With r²SCAN, we obtain for Cr2Ge2O7 (space group C2/m) a max. atomic spin moment ms of 2.870 μ_B.

With r²SCAN+rVV10, we obtain for Ti3WSi3Ge (space group Pm, #6) (+2.4% biaxial strain in the (001) plane) an average DOS within approximately ±0.2 eV of the Fermi level of 0.569 states/eV per atom.

With DFT-LDA, we obtain for zinc monoxide (space group P63/mmc, #194) an energy difference ΔE with respect to the wurtzite phase of 286.1 meV/atom.

With HSEsol, we obtain for Sc2O2Se (space group I4/mmm, #139) (at 9 GPa) a calculated VBM–CBM gap of 2.0 eV.

With GGA-PBEsol, we obtain for Mn2Fe2CoNi3 (space group P4mm) a max. atomic spin moment ms of 2.394 μ_B.

Experimentally, unstrained Ag3AsS3 (R3c) has a volume of 20.98 Å³/atom (diffraction). Calculations on silver orthothioarsenite (space group R3c, #161) (-3.6% biaxial strain in the (0001) plane) with r²SCAN yield an average volume per atom of 21 Å^3/atom.

With GGA-PBEsol, we obtain for VPt3 (space group Pm-3m) (remark: doubtful) an average DOS within approximately ±0.2 eV of the Fermi level of 1.070 states/eV per atom.

With PBE0@PBE, we obtain for In2SeS (space group P-6m2, #187) (-1.5% biaxial strain in the (0001) plane) a calculated minimum direct band gap of 2.143 eV.

With SevenNet-l3i5 (machine-learned potential), we obtain for PbSi2C2Sn (space group P3m1) a compression modulus of 87 GPa.

With GGA-PBEsol, we obtain for barium titanium tin oxide (Ba2TiSnO6) (space group P4/mmm, #123) (-2% biaxial strain in the (110) plane) (remark: doubtful) a hole effective mass (harmonic mean over directions) of 1.101 m_e.

Calculations on hafnium niobium titanium carbide (Hf2Nb2TiC5) (space group I4mm, #107) with GGA-PBE yield an average DOS within approximately ±0.2 eV of the Fermi level of 0.276 states/eV per atom.

With DFT-LDA, we obtain for tungsten digermanide (space group P6222, #180) an average DOS within approximately ±0.2 eV of the Fermi level of 0.290 states/eV per atom.

In experiments on unstrained BeSe (F-43m), the band gap is 4.0 eV. With GW (G0W0@LDA), we obtain for zincblende beryllium selenide (space group F-43m, #216) (-3.6% uniaxial strain along [111], other dimensions held) a calculated VBM–CBM gap of 3.2 eV.

Calculations on ZrW2TiSi4 (space group Pm) (+1.5% biaxial strain in the (001) plane, other dimensions held) with r²SCAN yield an average DOS within approximately ±0.2 eV of the Fermi level of 0.623 states/eV per atom.

With RPBE, we obtain for TiNbN2 (space group P4/mmm) an average DOS within approximately ±0.2 eV of the Fermi level of 0.467 states/eV per atom and an average Fermi velocity of 7.877 10⁵ m/s.

Calculations on Sn3Ge3N8 (space group C2) (+1% uniaxial strain along [100]) with GLLB-SC (remark: doubtful) yield a hole effective mass (harmonic mean over directions) of 1.867 m_e.

Calculations on scandium indium aluminum nitride (Sc2InAl2N5) (space group Immm, #71) (-3% uniaxial strain along [100]) with PET-OMat-S (machine-learned potential) yield an average volume per atom of 11 Å^3/atom.

Calculations on cadmium manganese telluride (CdMnTe2) (space group Cm, #8) (+0.75% biaxial strain in the (001) plane) with GGA-PBEsol yield a max. atomic spin moment ms of 4.128 μ_B, an E_strained − E_unstrained of 0.698 meV/atom and a ⟨σ∥⟩ (tension positive) of 0.491 GPa.

Calculations on MnSrCO2 (space group Pmmm, #47) (+2% uniaxial strain along [100], other dimensions held) with r²SCAN yield an average DOS within approximately ±0.4 eV of the Fermi level of 0.147 states/eV per atom and a max. atomic spin moment ms of 2.679 μ_B.

Calculations on gallium vanadium carbide (GaVC2) (space group P3m1, #156) with GGA-PBEsol (remark: doubtful) yield an average volume per atom of 12 Å^3/atom.

Calculations on zinc lead sulfide (ZnPbS2) (space group P4mm, #99) (at 3 GPa) with DFT-LDA yield an average Fermi velocity of 5.085 10⁵ m/s.

With DFT-LDA, we obtain for ZrS2 (space group P21/c) an average volume per atom of 19 Å^3/atom.

With optB88-vdW, we obtain for Nb (space group Im-3m) an average DOS within approximately ±0.2 eV of the Fermi level of 1.593 states/eV per atom and an average Fermi velocity of 5.379 10⁵ m/s.

With MACE-MPA-0 (machine-learned potential), we obtain for WMo3 (space group P4/mmm) (-0.75% biaxial strain in the (001) plane) an average volume per atom of 16 Å^3/atom.